Calculated properties

compound, symmetry, system, theory, computed VBM–CBM gap [eV], expt.
ordered W0.5Mo0.5O3, -, ultrathin sheet, HSE06 hybrid DFT, 1.12, -
NiCuAl2 intermetallic, P4/mmm, (001) in-plane biaxial strain of +1%, DFT (PBE), 0.00, -
MoO3 (molybdenum oxide), Cmcm, uniaxially strained by -2.4% along [001], DFT (PBE), 0.00, "unstrained MoO3 (Pnma): band gap 2.8 eV (powder, diffuse reflectance)"
cubic ZrO2, -, -, rSCAN, 3.81, "band gap 5.8 eV (cubic fluorite, indirect)"